First-principles data

We ran PBE on KScSn2O6 (Amm2) (on the lattice of KScTi2O6) and found that its electron effective mass m* is 0.27 m_0. We ran TPSS on RePtSe2Te2 (Pm, no. 6) and found that its calculated E_gap is 0.00 eV. When a two-dimensional structure of ZrHf2S6 (strained -2% along both in-plane axes) is calculated with rev-vdW-DF2, the valence band maximum below the vacuum level is 6.39 eV. We ran PBE on Sn3GeSi2N8 (Pm, no. 6) (+1.5% uniaxial strain parallel to [010]) and found that its lattice constant a is 8.299 Å, its unit-cell parameter b is 3.252 Å, its lattice parameter c is 8.327 Å, its ρ_calc is 5.071 g cm⁻³, its mean nearest-neighbour distance is 1.859 Å and its distance from nitrogen to the closest atom in its first coordination shell is 1.732 Å. When ScSbSeTe2 (P21/m, no. 11) is calculated with r²SCAN+D3(BJ), the lattice constant a is 7.384 Å, the unit-cell parameter b is 4.050 Å, the lattice parameter c is 10.44 Å, the ρ_calc is 5.517 g cm⁻³, the mean nearest-neighbour distance is 2.764 Å and the conventional unit cell angle β is 105.1 deg. When AlInCaO4 (R3m, no. 160) is calculated with PBEsol, the E_form is -2.48 eV/atom. When Sn2Cu3Ag3 (R3m, no. 160) is calculated with PBEsol, the density of states N(E) averaged over approximately EF ± 0.2 eV is 0.242 states/eV per atom. When Ga3YN4 (C2/m, no. 12) is calculated with LDA, the calculated E_gap is 0.87 eV. When wurtzite LaN is calculated with LDA, the calculated E_gap is 1.00 eV. When BaPbZr2O6 (Amm2) (+3% biaxial strain in the (001) plane) is calculated with PBEsol, the electron effective mass m* is 0.77 m_0. When Ge3SiO8 (R-3) (-2.4% biaxial strain in the (0001) plane) is calculated with rigid-ion Morse (force field), the strain energy is 16.91 meV atom⁻¹ and the mean in-plane normal stress in the tension-positive convention is -13.35 GPa. When SnGeSi2O8 (Imm2, no. 44) (biaxial ε∥ = -2%, (010) plane) is calculated with r2SCAN, the reciprocal of the direction-averaged inverse hole effective mass is 1.363 m_0. We ran PBEsol on Sn5Si3 (P-43m) (remark: doubtful) and found that its Hill shear modulus is 26.69 GPa, its polycrystalline Young's modulus (Hill) is 69.00 GPa, its C11 is 82.86 GPa, its C12 is 41.71 GPa, its C44 is 31.77 GPa and its isotropic Poisson ratio (VRH) is 0.292. We ran SCAN on MoV2NbO6 (R3, no. 146) (remark: doubtful) and found that its largest single-site spin moment (m_max) is 2.087 Bohr magnetons. When SnPb2Sb2Te6 (R3m) is calculated with rev-vdW-DF2, the volume is 33.7 A^3/atom. We ran PBE on NiFe2 (I4/mmm, no. 139) and found that its lattice constant a is 2.498 Å, its lattice parameter c is 11.10 Å, its ρ_calc is 8.173 g cm⁻³, its mean nearest-neighbour distance is 2.498 Å, its distance from nickel to the closest atom in its first coordination shell is 2.498 Å and its longest Ni bond length in the first coordination shell is 2.525 Å. When a two-dimensional structure of TiNI (+1% uniaxial strain along the shortest lattice vector) is calculated with PBEsol, the strain energy is 0.799 meV atom⁻¹ and the in-plane uniaxial stress (+ tensile, − compressive) is 1.367 N/m. When Ca3F2Br4 (I4/mmm, no. 139) is calculated with PBE, the electron effective mass m* is 0.60 m_0. When AlFeBi2O6 (R3, no. 146) (biaxial ε∥ = +2%, (0001) plane) is calculated with vdW-DF-cx (remark: not the ground state), the electron effective mass m* is 3.93 m_0. We ran PBE+D3(BJ) on Al4Se3S (P3m1, no. 156) and found that its volume is 23.7 A^3/atom. When B6N5P (P-62m, no. 189) is calculated with r2SCAN, the calculated E_gap is 1.48 eV. We ran GFN1-xTB (tight binding) on SnSi5C6 (C2, no. 5) (biaxially strained by +2.4% in the (100) plane, cell otherwise fixed) (remark: doubtful) and found that its electron effective mass m* is 0.45 m_0. When In3Sc5N8 (Pmm2, no. 25) (+1.6% uniaxial strain parallel to [010]) is calculated with PBE, the strain energy is 1.991 meV atom⁻¹ and the σ (uniaxial, tension positive) is 3.337 GPa. When Zn3MgO4 (P3m1, no. 156) (biaxial ε∥ = +3%, (0001) plane) is calculated with PBE+D4, the reciprocal of the direction-averaged inverse hole effective mass is 0.828 m_0. When AgKH2O2 (Pma2, no. 28) is calculated with HSE06@PBE, the calculated minimum direct band gap is 2.909 eV. We ran PBE on Ru2CaSrO6 (I-42m, no. 121) (biaxial ε∥ = -2.4%, (001) plane) and found that its volume is 11.7 A^3/atom. We ran SCAN on δ′-Ti2N (I41/amd, no. 141) and found that its density of states N(E) averaged over approximately EF ± 0.2 eV is 0.402 states/eV per atom. When delta-TaN is calculated with PBE, the bulk elastic modulus is 331 GPa. As measured, TaN (P-6m2) has a bulk modulus of 351 GPa (powder, in situ high-pressure X-ray diffraction). We ran LDA on AuBr (P42/ncm, no. 138) (+1% uniaxial strain parallel to [100]) and found that its volume is 25.0 A^3/atom. When unstrained AuBr (P42/ncm) is measured, the volume is 28.02 Å³/atom (diffraction). When Nb4HfC2N3 (R3m, no. 160) (at 16 GPa) is calculated with PBEsol, the density of states N(E) averaged over approximately EF ± 0.2 eV is 0.307 states/eV per atom. When MgCdSTe (P3m1, no. 156) is calculated with PET-MAD-S 1.6 (machine-learned potential), the E_form is -0.96 eV/atom. When ZnMgGe2O6 (R3, no. 146) is calculated with PBE+D3(BJ), the E_form is -1.86 eV/atom.